compound	space group	functional	result	experimental value
NaLiS	P4/nmm	HSE06+D3	calculated min. direct gap 4.71 eV; crystal density 2.15 g/cm³; formation energy ΔEcp relative to the most competing phases -39 meV per atom	-
Ruddlesden–Popper Sr3Sn2O7	Cmc21	HSE	calculated min. direct gap 4.26 eV	-
PbCl2-type ThS2	-	HSE	calculated min. direct gap 1.68 eV	-
SrCa5O6	C2/m	HSE	calculated min. direct gap 5.48 eV; crystal density 3.70 g/cm³; formation energy ΔEcp relative to the most competing phases 18 meV per atom	-
Cs2BaBr4	I-42d	r²SCAN+rVV10	calculated min. direct gap 4.95 eV	-
MgZn3Te4	P-43m	HSE	calculated min. direct gap 2.31 eV	MgZn3Te4 (alloy, F-43m): band gap 2.4 eV (UV-vis-NIR transmittance)
Sr3ThSe7	Imm2	HSE	calculated min. direct gap 1.42 eV	-
ordered BeSn0.5Ge0.5P2	I-4	r²SCANh	calculated min. direct gap 1.92 eV; calculated band gap in the presence of spin-orbit coupling 1.63 eV; crystal density 3.72 g/cm³; formation energy ΔEcp relative to the most competing phases 15 meV per atom	-
π-GdBO3	C2/c	HSE	calculated min. direct gap 7.01 eV; calculated band gap in the presence of spin-orbit coupling 6.83 eV	-
double perovskite NaLa2TaO6	-	HSE	calculated min. direct gap 5.86 eV	-
La4Cu3MoO12	P21/m	r²SCAN+U	calculated min. direct gap 1.54 eV; calculated band gap in the presence of spin-orbit coupling 1.54 eV	-
ThNF	R-3m	HSE	calculated min. direct gap 3.29 eV; calculated band gap in the presence of spin-orbit coupling 3.26 eV	band gap 3.0 eV (approximate experimental value)
gamma-Y2Si2O7	P21/c	HSE	calculated min. direct gap 6.80 eV	-
Ba(BF4)2	C2/m	HSE	calculated min. direct gap 10.77 eV	-
CsCuO	Cmcm	r²SCAN	calculated min. direct gap 1.38 eV	-
LaLu(PO4)2	I-4m2	HSE	calculated min. direct gap 7.56 eV; calculated band gap in the presence of spin-orbit coupling 7.56 eV; crystal density 5.49 g/cm³; formation energy ΔEcp relative to the most competing phases 51 meV per atom	-
Ag3AsSe4	Pmn21	HSE	calculated min. direct gap 0.96 eV	-
GeSi2O6	C2/c	HSE	calculated min. direct gap 6.76 eV; crystal density 2.79 g/cm³; formation energy ΔEcp relative to the most competing phases 21 meV per atom	-
Na2Ca2Si5O13	P-1	r²SCAN	calculated min. direct gap 5.24 eV	-
Cd6MnO8	Fm-3m	HSE	calculated min. direct gap 1.70 eV	-
ternary skutterudite Rh2Ge3S3	R-3	HSE	calculated min. direct gap 1.36 eV	-
Ba3Ir2O9	R-3c	HSE	calculated min. direct gap 2.35 eV; calculated band gap in the presence of spin-orbit coupling 2.14 eV	-
ZnHf2O5	Cmcm	HSE	calculated min. direct gap 5.71 eV; calculated band gap in the presence of spin-orbit coupling 5.69 eV; crystal density 7.77 g/cm³; formation energy ΔEcp relative to the most competing phases 66 meV per atom	-
kotoite-type Mn3(BO3)2	-	HSE	calculated min. direct gap 4.28 eV	-